Calculated properties

When a (010)-oriented orthorhombic Ru3GaAl2 surface (Cmmm, orthorhombic) (19.0 Å thick) is calculated with hybrid DFT (HSE06), the density of states within about 0.2 eV of the Fermi energy is 0.639 states/eV per atom. When rhombohedral Ag4Au5Cu6 (R3, rhombohedral) is calculated with PET-MAD-S 1.6 (machine-learned potential), the highest Γ-point phonon frequency of the simulation cell is 215.4 1/cm and the Au3Cu2–Ag3Cu2 mixing energy (P-3m1 endmembers as reference) is -17.85 meV per atom. We ran hybrid DFT (HSE06) on a (110)-oriented C49 titanium disilicide surface (13.6 Å thick) and found that its work function Φ is 3.32 eV. As measured, TiSi2 (Fddd) has a work function of 3.95 eV. We ran DFT (PBEsol) on a vanadium dopant on a Hf site in tetragonal LaHf2Pd9 (P4/mmm, tetragonal) (1 out of 4) and found that its ΔE_sub is 2.93 eV. We ran DFT (r2SCAN) on SrCaTi2O6 (I-42m) and found that its volume is 11.6 Å^3/atom. When a Nb dopant on a Sc site (Nb_Sc) in tetragonal Sc2CoAl8 (P4/mmm, tetragonal) (1 out of 8) is calculated with DFT (PBEsol), the density of states within about 0.4 eV of the Fermi energy is 0.343 states/eV per atom. When Si substituting for P (4-fold site) in Na3Ca3AlP4 (P63mc) (1 in 16) is calculated with DFT (r2SCAN), the cell parameter a is 9.167 Å, the c is 7.065 Å, the avg. dopant–NN distance is 2.487 Å and the relative change in volume per atom is 0.786 %. When tetragonal Ti3MoWRh (I4/mmm, tetragonal) is calculated with MS2 (remark: doubtful: it includes the strain energy of another functional's geometry), the Ti3Mo2Rh–Ti3W2Rh mixing energy (P4/mmm endmembers as reference) is 1.415 meV per atom. We ran r2SCAN+D3(BJ)-ATM on trigonal Al2BP2As (P3m1, trigonal) and found that its calculated width of the largest electronic gap close to E_F is 1.343 eV and its calculated energy gap between occupied and unoccupied states is 1.343 eV. We ran r2SCAN+SOC on a neutral Y vacancy (8-fold site) in Y5Sb3 (P63/mcm) (32-atom cell, Sb-rich) (remark: doubtful: it includes the strain energy of another functional's geometry) and found that its energy of formation is -0.88 eV. When orthorhombic Mo8Co3Ir5 (Fmm2, orthorhombic) is calculated with SevenNet-0 (machine-learned potential), the polycrystalline shear modulus in the Voigt-Reuss-Hill approximation is 43.32 GPa, the polycrystalline Young's modulus (Hill) is 122.8 GPa, the highest Γ-point phonon frequency of the simulation cell is 200.0 1/cm, the MoIr–MoCo mixing energy (Pmma endmembers as reference) is 5.511 meV per atom, the Poisson's ratio (Hill) is 0.417 and the v_L (polycrystal) is 4.692 km/s. When a slab cut parallel to the (001) plane of ScPdIn2 (thickness: approx. 11 Å, indexing: ordered cell) is calculated with DFT (r2SCAN), the density of states within about 0.2 eV of the Fermi energy is 0.564 states/eV per atom. When rhombohedral Sc4IrNi2 (R-3m, rhombohedral) is calculated with SevenNet-l3i5 (machine-learned potential), the polycrystalline shear modulus in the Voigt-Reuss-Hill approximation is 24.92 GPa, the polycrystalline Young's modulus (Hill) is 68.52 GPa, the second-order elastic constant C11 is 127.2 GPa, the second-order elastic constant C12 is 83.84 GPa, the second-order elastic constant C13 is 75.95 GPa and the second-order elastic constant C33 is 104.6 GPa. When the (11-20) surface of InAlPSb (P3m1) (8.5 Å film) is calculated with DFT (r2SCAN), the E_vac − E_CBM is 3.78 eV. When the (010) face of orthorhombic TeO2 (tellurium dioxide) (Fdd2, orthorhombic) (10.6 Å thick) is calculated with hybrid DFT (HSE06), the calculated smallest valence-to-conduction band gap at the same k-point is 4.833 eV. As measured, bulk TeO2 (alpha-TeO2 (paratellurite), P41212) has a smallest direct gap of 3.79 eV (powder, diffuse reflectance spectroscopy). We ran DFT (r2SCAN) on monoclinic Zr3MoHf2Ta2C4N4 (C2/m, monoclinic) and found that its density ρ is 10.60 g cm⁻³, its avg. NN distance r_NN is 2.239 Å, its cell parameter a is 10.64 Å, its lattice parameter b is 3.190 Å, its c is 11.15 Å and its lattice angle β of the conventional cell is 99.38 degrees. We ran r2SCAN+rVV10 on a (11-20)-oriented hexagonal Ti4NiGaN2 surface (P-6m2, hexagonal) (7.4 Å thick) and found that its density of states within about 0.2 eV of the Fermi energy is 0.664 states/eV per atom. We ran mBEEF on Hf2C (R-3m) and found that its density of states within about 0.2 eV of the Fermi energy is 0.570 states/eV per atom and its mean Fermi velocity ⟨v_F⟩ is 3.931 10⁵ m/s. We ran optB88-vdW on orthorhombic Rb2GeClBr3 (Immm, orthorhombic) and found that its enthalpy of formation is -1.75 eV atom⁻¹. When a (110)-oriented cubic CaMgGa2 surface (Fm-3m, cubic) (4.9 Å thick) is calculated with DFT (PBEsol), the surface energy per unit area is 0.68 J m-2. When W6Si3CN2 (P2) is calculated with r2SCAN-L, the enthalpy of formation is 0.05 eV atom⁻¹. We ran DFT (r2SCAN) on a neutral Sb-on-In antisite (Sb_In) (site 2 of 3) in tetragonal In5AlSb6 (P-4m2, tetragonal) (supercell of 24 atoms) and found that its mean outward relaxation of the nearest neighbours around the defect is 0.133 Å and its maximum displacement of a host atom from its unrelaxed position is 0.142 Å. When monoclinic Sc5GeSe5 (C2/m, monoclinic) is calculated with PET-OMat-S (machine-learned potential) (remark: without LO-TO splitting), the highest phonon wavenumber at q = 0 (without LO–TO splitting) is 250 1/cm. We ran hybrid DFT (HSE06) on a neutral La vacancy (site 1 of 2) in SrLaO (P-1) (36-atom cell) and found that its density of states within about 0.4 eV of the Fermi energy is 0.649 states/eV per atom.